First-principles data

Experiment gives MgAg (Pm-3m) a C11 of 85 GPa and a C12 of 59.3 GPa (beta', single crystal, 77 K). According to MS2, B2 MgAg (Pm-3m) has an isotropic shear modulus of 32.0 GPa, a Young's modulus of a randomly oriented polycrystal of 83.7 GPa, an isotropic transverse contraction ratio of 0.310, a C$_{11}$ of 91.3 GPa, a C$_{12}$ of 64.3 GPa and a C$_{13}$ of 64.3 GPa.

According to r²SCAN+rVV10, filled skutterudite CeOs$_{4}$P$_{12}$ has an isotropic shear modulus of 133 GPa, a Young's modulus of a randomly oriented polycrystal of 323 GPa, an isotropic transverse contraction ratio of 0.220, a C$_{11}$ of 374 GPa, a C$_{12}$ of 102 GPa and a C$_{13}$ of 102 GPa.

At the MS2 level, PdCrO2 (R-3m) shows an isotropic shear modulus of 74.5 GPa, a Young's modulus of a randomly oriented polycrystal of 198 GPa, an isotropic transverse contraction ratio of 0.328, a C$_{11}$ of 254 GPa, a C$_{12}$ of 106 GPa and a C$_{13}$ of 144 GPa.

In the lab, EuO (Fm-3m) shows a C11 of 192 GPa (single crystal, 78 K, ultrasonic velocities) and a C12 of 42.5 GPa (78 K). At the RPBE level, europous oxide (Fm$\bar{3}$m) shows an isotropic shear modulus of 56.9 GPa, a Young's modulus of a randomly oriented polycrystal of 140 GPa, an isotropic transverse contraction ratio of 0.228, a C$_{11}$ of 168 GPa, a C$_{12}$ of 44.7 GPa and a C$_{13}$ of 44.7 GPa.

At the DFT (PBE) level, orthorhombic perovskite samarium scandium oxide shows an isotropic shear modulus of 81.5 GPa, a Young's modulus of a randomly oriented polycrystal of 209 GPa, an isotropic transverse contraction ratio of 0.284, a C$_{11}$ of 291 GPa, a C$_{12}$ of 111 GPa and a C$_{13}$ of 118 GPa.

Measurements on Mo (Im-3m) find a shear modulus of 120 GPa (bcc), a Young's modulus of 320 GPa (fiber), a Poisson's ratio of 0.307, a C11 of 455 GPa (single crystal) and a C12 of 172 GPa (bcc, single crystal, 300 K, adiabatic). According to r²SCAN+D4, Mo (Im-3m) has an isotropic shear modulus of 129 GPa, a Young's modulus of a randomly oriented polycrystal of 336 GPa, an isotropic transverse contraction ratio of 0.299, a C$_{11}$ of 503 GPa, a C$_{12}$ of 166 GPa and a C$_{13}$ of 166 GPa.

According to vdW-DF2, KAl3(SO4)2(OH)6 (R-3m) has an isotropic shear modulus of 47.7 GPa, a Young's modulus of a randomly oriented polycrystal of 114 GPa, an isotropic transverse contraction ratio of 0.189, a C$_{11}$ of 170 GPa, a C$_{12}$ of 44.6 GPa and a C$_{13}$ of 26.5 GPa.

At the RPBE level, W$_{5}$B$_{21}$ (P6$_{3}$/m) shows an isotropic shear modulus of 236 GPa, a Young's modulus of a randomly oriented polycrystal of 550 GPa and an isotropic transverse contraction ratio of 0.165.

Measurements on ZrSi2 (Cmcm) find a Young's modulus of 259.97 GPa and a Poisson's ratio of 0.22. At the r²SCAN+D3 level, C49 zirconium disilicide shows an isotropic shear modulus of 106 GPa, a Young's modulus of a randomly oriented polycrystal of 252 GPa, an isotropic transverse contraction ratio of 0.190, a C$_{11}$ of 259 GPa, a C$_{12}$ of 80.7 GPa and a C$_{13}$ of 92.2 GPa.

Measurements on SrO (Fm-3m) find a shear modulus of 58.1 GPa (298 K), a Young's modulus of 143 GPa (cubic, polycrystal, 293 K), a Poisson's ratio of 0.21 (cubic, 293 K, polycrystal average from single-crystal data), a C11 of 160.1 GPa (cubic, single crystal, 300 K) and a C12 of 45 GPa (NaCl type, single crystal, 298 K). According to revPBE, NaCl-type strontium monoxide has an isotropic shear modulus of 51.9 GPa, a Young's modulus of a randomly oriented polycrystal of 128 GPa, an isotropic transverse contraction ratio of 0.227, a C$_{11}$ of 144 GPa, a C$_{12}$ of 45.0 GPa and a C$_{13}$ of 45.0 GPa.

Experiment gives GdB6 (Pm-3m) a Young's modulus of 209 GPa (polycrystal, 96.7% dense), a C11 of 467 GPa (single crystal, 200 K, ultrasonic) and a C12 of 51 GPa (single crystal, 200 K, ultrasonic). According to DFT (LDA), GdB6 (Pm-3m) has an isotropic shear modulus of 103 GPa, a Young's modulus of a randomly oriented polycrystal of 260 GPa, an isotropic transverse contraction ratio of 0.263, a C$_{11}$ of 501 GPa, a C$_{12}$ of 23.9 GPa and a C$_{13}$ of 23.9 GPa.

At the RPBE level, LiCrGe$_{2}$O$_{6}$ pyroxene shows an isotropic shear modulus of 53.9 GPa, a Young's modulus of a randomly oriented polycrystal of 134 GPa, an isotropic transverse contraction ratio of 0.243, a C$_{11}$ of 170 GPa, a C$_{12}$ of 67.9 GPa and a C$_{13}$ of 51.8 GPa.